Computed values

r2SCAN+D3(BJ) gives Al2GaP3 [I-4m2, tetragonal] a harmonic average of the effective mass of holes over crystal directions of 0.319 m0.
DFT (r2SCAN) predicts that WC-type zirconium monotelluride (-1.2% uniaxial strain along [0001]) (remark: doubtful) has a density of states within about 0.2 eV of the Fermi energy of 0.149 states/eV per atom.
DFT (r2SCAN) predicts that ordered Si0.5Ge0.5 [P-3m1, trigonal] (+3% biaxial strain in the (0001) plane) has a relative change in the (0001) interplanar spacing of -0.732 %.
DFT-PBE gives rock-salt calcium selenide [Fm-3m, cubic] a harmonic average of the effective mass of holes over crystal directions of 0.402 m0.
PET-OMat-S (machine-learned potential) predicts that Mo3Ta2 [R-3m, rhombohedral] has a lowest zone-centre optic mode frequency (negative when imaginary) of 147.6 cm-1.
DFT-PBEsol gives Ge2Sn [I41/amd, tetragonal] an E_form of 0.05 eV per atom.
DFT-PBEsol predicts that spinel Rh2MgO4 has a lowest zone-centre optic mode frequency (negative when imaginary) of 173.8 cm-1, a mean κ_lat (T = 300 K) of 45.55 W/m·K and an average lattice thermal conductivity of the isotopically pure crystal at room temperature of 45.80 W/m·K.
DFT-PBE gives w-boron nitride a bulk modulus B of 371 GPa. Experiment gives it a bulk modulus of 400 GPa (wurtzite, 300 K).
DFT (LDA) predicts that fluorite CdF2 [Fm-3m] (remark: without LO-TO splitting) has a maximum zone-center phonon frequency (no LO-TO splitting) of 321 cm-1. Measurements on it find a highest zone-centre phonon of 315 cm⁻¹ (300 K, Raman scattering).
DFT (r2SCAN) predicts that ordered Ba0.25Ca0.75S [Pm-3m, cubic] (remark: doubtful: it includes the strain energy of another functional's geometry) has an E_form of -2.33 eV per atom.
PET-MAD-S 1.6 (machine-learned potential) gives SiTiN2 [R-3m, rhombohedral] an E_form of -1.11 eV per atom.
GW (G0W0@PBE) predicts that sodium hydrogen fluoride [R-3m, rhombohedral] has a computed E_g^dir of 11.49 eV.
DFT-PBEsol gives Sn3Sb2 [P-3m1, trigonal] a lowest zone-centre optic mode frequency (negative when imaginary) of 39.01 cm-1.
DFT-PBEsol predicts that BAlPSb [P3m1, trigonal] has an E_form of -0.05 eV per atom.
PET-OMAD-S (machine-learned potential) gives rock-salt tantalum monocarbide (at 7.5 GPa) (remark: without LO-TO splitting) a maximum zone-center phonon frequency (no LO-TO splitting) of 588 cm-1.
DFT-PBEsol predicts that α-ThSi2-type calcium disilicide has an ab-plane electron-phonon resistivity at room temperature of 22.75 μΩ·cm, a ρ_ph(300 K) along c of 42.38 μΩ·cm, an e-ph coupling constant of 0.404 and a mean free path of electrons at room temperature of 8.418 nm. When CaSi2 (6-layer polytype, R-3m) is measured, the resistivity is 56 μΩ cm (single crystal, 295 K).